Simulation summary

* MgZn<sub>2</sub>O<sub>3</sub> (P6<sub>3</sub>mc): PW91 average volume per atom 12.2 Å³ per atom
* gamma-ZrH (P42/mmc): DFT (PBE) DOS within ~0.2 eV of E<sub>F</sub> 0.543 states/eV per atom, Fermi velocity averaged over the Fermi surface 3.533 10⁵ m/s
* Cu<sub>3</sub>Au<sub>5</sub> (I4/mmm), uniaxial strain ε = -1.6% along [110]: WC calculated E<sub>g</sub> 0.00 eV
* Hf<sub>4</sub>CN<sub>3</sub> (Cmmm), uniaxial strain ε = -0.75% along [010]: DFT (PBEsol) longest N–neighbour distance in the first coordination sphere 2.278 Å, average transverse strain 0.114 %
* VPtNi (Pmmm), (001) plane strained biaxially by -1.5%: DFT (r2SCAN) DOS within ~0.2 eV of E<sub>F</sub> 0.723 states/eV per atom
* HfVS<sub>4</sub>, nanosheet, in-plane uniaxial ε = -1.6%, ⊥ shortest lattice translation: DFT (PBEsol) net magnetization 0.17 μB/atom
* Li<sub>2</sub>Mn<sub>3</sub>GaO<sub>8</sub> (R-3m): DFT (r2SCAN) unit-cell parameter a 5.701 Å, c-axis lattice parameter 14.34 Å, crystallographic density D<sub>x</sub> 4.644 g/cm^3, ⟨d<sub>NN</sub>⟩ 1.923 Å, shortest Ga–neighbor distance in the first coordination shell 1.981 Å, longest Ga–neighbour distance in the first coordination sphere 1.981 Å
* V<sub>6</sub>AlSiC<sub>4</sub> (P-6m2): DFT (PBEsol) DOS within ~0.4 eV of E<sub>F</sub> 0.577 states/eV per atom
* In<sub>3</sub>Ga<sub>2</sub>Al<sub>2</sub>As<sub>7</sub> (R3m), (0001) plane strained biaxially by -1%: PET-OMat-S (machine-learned potential) average volume per atom 25.8 Å³ per atom
* Al2Cu (P4/mmm): DFT (PBEsol) DOS within ~0.2 eV of E<sub>F</sub> 0.299 states/eV per atom, energy per atom referenced to the Fm-3m structure 150.0 meV/atom
* La<sub>2</sub>AuZn (P4/mmm), (001)-plane biaxial strain: +2.4%, cell clamped out of plane: DFT (PBE) DOS within ~0.2 eV of E<sub>F</sub> 0.982 states/eV per atom, average of the two in-plane principal stresses (tension taken as positive) 2.717 GPa
* NiAs-type MoN (P6<sub>3</sub>/mmc): DFT (LDA) average volume per atom 9.7 Å³ per atom; vs expt.: MoN (P63mc): volume = 10.01 Å³/atom (diffraction)
* LuNi<sub>2</sub>B<sub>2</sub>C (I4/mmm): DFT (PBE) unit-cell parameter a 3.477 Å, c-axis lattice parameter 10.54 Å, crystallographic density D<sub>x</sub> 8.498 g/cm^3, ⟨d<sub>NN</sub>⟩ 1.849 Å, shortest C–neighbor distance in the first coordination shell 1.493 Å, longest C–neighbour distance in the first coordination sphere 1.493 Å; vs expt.: a = 3.464, c = 10.631 Å (diffraction)
* rhombohedral GeSb<sub>2</sub>Te<sub>4</sub>: LDA (VWN) calculated E<sub>g</sub> 0.00 eV
* S (Pbam): r²SCAN+rVV10 calculated E<sub>g</sub> 0.00 eV; vs expt.: S (Fddd): band gap = 2.65 eV (298 K)
* calcite-type ScBO<sub>3</sub>, at a pressure of 6 GPa: DFT (PBE) (remark: without LO-TO splitting) maximum zone-center phonon frequency (no LO-TO splitting) 1219 cm-1
* YGaN<sub>2</sub> (P3m1): SevenNet-l3i5 (machine-learned potential) average volume per atom 15.2 Å³ per atom
* MnZnS<sub>2</sub> (Cm), (001)-plane biaxial strain: +1.5%, cell clamped out of plane: DFT (PBEsol) ⟨d<sub>NN</sub>⟩ 2.332 Å, shortest Mn–neighbor distance in the first coordination shell 2.322 Å, longest Mn–neighbour distance in the first coordination sphere 2.389 Å
* C7Si5 (C2): DFT (r2SCAN) average volume per atom 9.8 Å³ per atom
* Ru<sub>2</sub>P (Pnma), (001) plane strained biaxially by -1%: SevenNet-l3i5 (machine-learned potential) average volume per atom 13.5 Å³ per atom; vs expt.: unstrained Ru2P (Pnma): volume = 13.09 Å³/atom (diffraction)
* InS (P6<sub>3</sub>/mmc): r²SCAN+rVV10+SOC C<sub>13</sub> 13.82 GPa, C<sub>33</sub> 36.88 GPa, C<sub>44</sub> 10.41 GPa, Poisson's ratio from the Hill-averaged bulk and shear moduli 0.270
* TiSiO<sub>4</sub> (Cmmm): DFT (PBEsol) direction-averaged hole mass m<sub>h</sub> (harmonic mean) 1.752 m_e, G<sub>Hill</sub> 149.7 GPa, Young's modulus E in the Hill approximation 375.9 GPa, Poisson's ratio from the Hill-averaged bulk and shear moduli 0.256, longitudinal wave velocity of the polycrystalline aggregate 10.36 km/s
* K<sub>2</sub>SrH<sub>2</sub>Br<sub>2</sub> (P4/mmm), keeping the K<sub>2</sub>CaH<sub>2</sub>Br<sub>2</sub> lattice: PBE+D3 direction-averaged hole mass m<sub>h</sub> (harmonic mean) 1.027 m_e
* arsenopyrite (FeAsS), (100)-plane biaxial strain: -4.5%, cell clamped out of plane: HSEsol (remark: doubtful) calculated E<sub>g</sub> 1.41 eV; vs expt.: unstrained FeAsS (P21/c): band gap = 0.78 eV
* ordered In<sub>0.5</sub>Al<sub>0.5</sub>As<sub>0.5</sub>Sb<sub>0.5</sub> (P-4m2): DFT (r2SCAN) (remark: without LO-TO splitting) maximum zone-center phonon frequency (no LO-TO splitting) 340 cm-1
* LaVMo<sub>2</sub> (P2/m), keeping the HfVMo<sub>2</sub> lattice: DFT (PBEsol) DOS within ~0.2 eV of E<sub>F</sub> 1.025 states/eV per atom, Fermi velocity averaged over the Fermi surface 3.232 10⁵ m/s
* marcasite-type FeSe<sub>2</sub>, uniaxial strain ε = +2.4% along [010]: DFT (LDA) (remark: doubtful) average volume per atom 16.0 Å³ per atom; vs expt.: unstrained FeSe2 (Pnnm): volume = 16.51 Å³/atom (148 K, diffraction)
* CsCr<sub>3</sub>TaO<sub>9</sub> (Pmn2<sub>1</sub>): PBE+U average volume per atom 13.2 Å³ per atom
* ordered Hf<sub>0.5</sub>Zr<sub>0.5</sub>O<sub>2</sub> (P-4m2): DFT (r2SCAN) (remark: doubtful: it includes the strain energy of another functional's geometry) heat of formation -3.74 eV per atom
* Nb<sub>3</sub>TiO<sub>8</sub> (P2/m): DFT (LDA) DOS within ~0.4 eV of E<sub>F</sub> 0.462 states/eV per atom
* LiBaF<sub>3</sub> (Pm-3m): DFT (r2SCAN) average volume per atom 12.8 Å³ per atom
* rock-salt TiC (Fm-3m), at 8 GPa: GFN1-xTB (tight binding) average volume per atom 9.5 Å³ per atom; vs expt.: TiC (Fm-3m) at ambient pressure: volume = 10.13 Å³/atom (diffraction)